First-principles data

Formula  Space group  Case  Method  Remark  Result  experiment
PbCl2  -  isolated sheet  optB88-vdW  -  mh* (harmonic average over directions) 1.987 mₑ; mean 2D Young's modulus 15.71 N/m  -
perovskite BaSnO3  -  [111] axis strained uniaxially by +0.5%  vdW-DF2  -  atomic volume 16 Å3/atom  unstrained BaSnO3 (Pm-3m): volume = 13.87 Å³/atom (diffraction)
PbSi2N4  No. 6  -  GFN1-xTB (tight binding)  doubtful  mh* (harmonic average over directions) 2.912 mₑ  -
HfO2  No. 141  lattice fixed to that of TiO2  DFT-PBE  -  average nearest-neighbour interatomic distance 1.940 angstrom; mean distance d_avg of the 6 nearest atoms from the Hf site 1.974 angstrom  -
ordered W0.25Mo0.75S0.75Te1.25  No. 6  at 1 gigapascals  rev-vdW-DF2  doubtful  effective mass of electrons 0.58 mₑ  -
CdGeSe2  -  isolated sheet  DFT-HSE06  doubtful  VBM depth below vacuum 6.3 eV  -
ordered Mg2Hf0.5Zr0.5O4  No. 12  lattice fixed to that of Mg4HfTiO8  r²SCAN+rVV10  -  effective mass of electrons 1.04 mₑ  -
PdNiP  No. 189  -  DFT (LDA)  -  DOS within ~0.2 eV of EF 0.668 states/eV per atom  -
TiGe  No. 216  -  DFT-r2SCAN  -  atomic volume 25 Å3/atom  -
ordered Cd0.5Hg0.5Te  No. 160  -  DFT-PBE  -  C44 11.28 GPa; Hill-averaged Poisson ratio 0.333; longitudinal acoustic velocity (polycrystalline average) 2.841 km s⁻¹; polycrystalline shear wave velocity 1.421 km s⁻¹; Debye temperature from elastic constants 142.9 K  -
ordered CdS0.75Se0.25  No. 156  -  DFT-PBEsol  -  atomic volume 26 Å3/atom  -
In3GaO6  R3  -  DFT-r2SCAN  doubtful  mh* (harmonic average over directions) 1.644 mₑ  -
Bi2SeTe2  -  isolated sheet  DFT-PBE  -  electron affinity (EA) 4.6 eV  -
ordered Zr0.25Ti0.75O2  No. 21  biaxially strained by +1.5% in the (010) plane  rigid-ion Morse (force field)  -  E_strain 5.348 meV per atom; average of the two in-plane principal stresses (tension taken as positive) 4.688 GPa  -
Na4AsBr  No. 139  -3% biaxial strain in (001), no Poisson relaxation  DFT (LDA)  -  E_strain 8.144 meV per atom; average of the two in-plane principal stresses (tension taken as positive) -1.704 GPa  -
ordered Al0.5Ga0.5P0.75As0.25  No. 6  [100] axis strained uniaxially by +0.8%  DFT-PBEsol  -  lattice parameter a 6.446 angstrom; b lattice parameter 3.880 angstrom; c 6.713 angstrom; ρ_calc 3.573 g/cm^3; average nearest-neighbour interatomic distance 2.374 angstrom; shortest center-to-vertex distance in the Ga coordination polyhedron 2.367 angstrom  -
CuAlCl4  No. 10  -  PBE0+D4  -  calculated smallest direct gap 4.394 eV  CuAlCl4 (P-42c): optical gap = 4.3 eV (powder, diffuse reflectance edge)
ZrSe2  No. 164  [1-100] axis strained uniaxially by -2%  DFT-HSE06  doubtful: the step to a band edge, which was taken from another method's bands, may not hold here  calculated smallest direct gap 1.593 eV  unstrained ZrSe2 (P-3m1): smallest direct gap = 1.61 eV
Ge2CO6  No. 5  -  PBE+rVV10L  -  effective mass of electrons 0.51 mₑ  -
MoReTe4  No. 164  -  PBE+D3(BJ)  -  lattice parameter a 3.528 angstrom; c 26.76 angstrom; ρ_calc 9.124 g/cm^3; average nearest-neighbour interatomic distance 2.699 angstrom  -
KLiMoO4  No. 8  -  DFT-PBEsol  -  atomic volume 17 Å3/atom  -
Li2Y  No. 227  -  PET-OMat-S (machine-learned potential)  -  formation energy from the elements 0.1 eV/atom  -
Ru2Co3Ni3  P4mm  -  DFT-PBEsol  -  ρ_calc 10.39 g/cm^3; average nearest-neighbour interatomic distance 2.488 angstrom; lattice parameter a 3.539 angstrom; c 7.082 angstrom; mean distance d_avg of the 12 nearest atoms from the Ru site 2.503 angstrom  -
ordered Ge0.25Si0.75O2  No. 71  biaxially strained by +1.5% in the (010) plane  rigid-ion Morse (force field)  -  atomic volume 9 Å3/atom  -